Computed values

4H-germanium (under +3% shear between [0001] and [11-20]) was studied in MACE-MPA-0 (machine-learned potential) (remark: without LO-TO splitting), where its ω_max(Γ) equals 275 cm-1. When unstrained Ge (Fd-3m) is measured, the highest zone-centre phonon is 301 cm⁻¹ (Raman spectroscopy). Within DFT (PBEsol), Zr3Co3Zn2Hg (Amm2, no. 38) (-3% (001) biaxial strain) is found to have a unit-cell edge length a of 6.440 Å, a b of 11.62 Å, a c-axis lattice parameter of 7.301 Å, a D_calc of 9.501 g/cm³, an avg. NN distance r_NN of 2.521 Å and a shortest Zr nearest-neighbour distance of 2.580 Å. AlB2 (P6/mmm) (+2% uniaxial strain along [11-20]) was studied in r2SCAN+rVV10, where its DOS within ~0.2 eV of E_F equals 0.116 states/eV per atom, its total energy per atom referenced to zero strain equals 6.194 meV atom⁻¹ and its σ_uniaxial (tensile > 0) equals 11.38 GPa. Within rSCAN, Na2FeSnS4 (Fmm2, no. 42) is found to have a magnetization M of 0.00 μB/atom. Ca3In2Ge4 (C2/m, no. 12) was studied in DFT (PBEsol), where its DOS within ~0.2 eV of E_F equals 0.262 states/eV per atom. Within MACE-MPA-0 (machine-learned potential), cadmium tellurate (Pmn2_1, no. 31) is found to have an average volume per atom of 15.4 Å3/atom. Ni2C (P4_2/mnm, no. 136) was studied in MACE-MPA-0 (machine-learned potential), where its ΔE_f equals 0.17 eV/atom. Within r2SCAN+rVV10, TaSiC2 (Pmm2, no. 25) (remark: doubtful) is found to have a mean carrier speed at the Fermi energy of 4.210 10⁵ m/s. Within DFT (r2SCAN), V2Ir5Mn (Amm2) (on the lattice of Ta2Ir5Mn) (remark: doubtful) is found to have a magnetization M of 0.34 μB/atom. AgNbWO6 (P-42_1m, no. 113) was studied in MS2 (remark: doubtful: it includes the strain energy of another functional's geometry), where its ΔE_f equals -1.95 eV/atom. Within rev-vdW-DF2, YCu2Sc2Te2O4 (I4/mmm, no. 139) is found to have a ΔE_f of -2.31 eV/atom. Within rev-vdW-DF2, TiSn2Te6 (R-3, no. 148) (ordered, space group R-3, 33% unlike pairs) is found to have a ΔE_f of -0.29 eV/atom. CePt4In (F-43m, no. 216) (-2% (001) biaxial strain) was studied in hybrid DFT (HSE06), where its total energy per atom referenced to zero strain equals 12.13 meV atom⁻¹ and its half-trace of the in-plane stress tensor (compression negative) equals -5.446 GPa. CsTaBr6 (C2/m) was studied in DFT (PBEsol), where its ΔE_f equals -1.33 eV/atom. Within DFT (PBEsol), Ir3Fe (Cmcm, no. 63) (+1% (001) biaxial strain) is found to have a calculated VBM–CBM gap of 0.00 eV. BaMgAg2Al (I-4m2, no. 119) was studied in MACE-MPA-0 (machine-learned potential), where its C44 equals 22.10 GPa, its Poisson's ratio (Voigt–Reuss–Hill average) equals 0.314, its longitudinal wave velocity of the polycrystalline aggregate equals 3.241 km s⁻¹, its polycrystalline transverse sound velocity equals 1.689 km s⁻¹ and its θ_D^el equals 191.2 K. Within DFT-LDA, stannous bromide (P4_2/mnm, no. 136) (remark: doubtful: it includes the strain energy of another functional's geometry) is found to have a total energy with respect to the Pnma structure of 46.27 meV atom⁻¹. ordered In0.5Al0.5P0.5As0.5 (P3m1, no. 156) was studied in GFN1-xTB (tight binding), where its average volume per atom equals 23.6 Å3/atom. Within DFT (PBEsol), Sr2RuZnO6 (I4/m) is found to have a DOS within ~0.2 eV of E_F of 0.433 states/eV per atom, a DOS spin polarization near E_F of 93.22 %, a C11 of 224.4 GPa, a C12 of 86.76 GPa, a C13 of 122.4 GPa and a C33 of 217.9 GPa. Within GFN1-xTB (tight binding), 4H-germanium carbide (P6_3mc, no. 186) is found to have an average volume per atom of 12.4 Å3/atom. HfSe (P6_3/mmc, no. 194) was studied in PET-OMat-S (machine-learned potential), where its average volume per atom equals 19.3 Å3/atom. Hf2Zr2Pt3Au (P1, no. 1) was studied in HSE03, where its DOS within ~0.4 eV of E_F equals 0.691 states/eV per atom. Co3Si (P6_3/mmc, no. 194) (+3% uniaxial strain parallel to [1-100]) was studied in AM05, where its DOS within ~0.2 eV of E_F equals 1.170 states/eV per atom. DyTi2InGa3 (Fmm2) (+5.4% shear strain between [001] and [010]) was studied in DFT (PBEsol), where its DOS within ~0.2 eV of E_F equals 1.773 states/eV per atom, its DOS spin polarization near E_F equals -54.00 %, its max. atomic spin moment m_s equals 4.712 Bohr magnetons and its tangential stress equals 2.144 GPa. MoNbS4 (Pmmn, no. 59) was studied in rVV10, where its average volume per atom equals 19.3 Å3/atom. Within HLE16, RbAu2As (Cmcm, no. 63) is found to have an effective mass of electrons of 0.20 m_0. Within mBJ, C6H2B2Cl2Te4 (P-1, no. 2) (under an applied pressure of 2 GPa) is found to have a calculated VBM–CBM gap of 2.10 eV. Within MACE-MPA-0 (machine-learned potential), Sc2LiCu2 (I4/mmm, no. 139) (lattice parameters set to Sc2PtCu2 values) is found to have a C44 of 35.57 GPa, a Poisson's ratio (Voigt–Reuss–Hill average) of 0.316, a longitudinal wave velocity of the polycrystalline aggregate of 5.016 km s⁻¹, a polycrystalline transverse sound velocity of 2.602 km s⁻¹ and a θ_D^el of 340.9 K. Ba6Mo3O14 (P3, no. 143) was studied in SevenNet-l3i5 (machine-learned potential), where its frequency of the lowest Γ-point optical mode (negative values denote imaginary frequencies) equals 48.49 cm-1. Within DFT-LDA, CaMgGe2P4 (I-4, no. 82) (lattice parameters set to CaMgSi2P4 values) is found to have a directionally averaged hole effective mass (harmonic mean) of 0.402 m_0. Co4Mn3Fe (Im-3m, no. 229) was studied in MEAM (force field), where its bulk modulus B equals 188 GPa. TaNbB3 (Amm2) (+1.5% uniaxial strain along [010]) was studied in AM05, where its DOS within ~0.2 eV of E_F equals 0.268 states/eV per atom.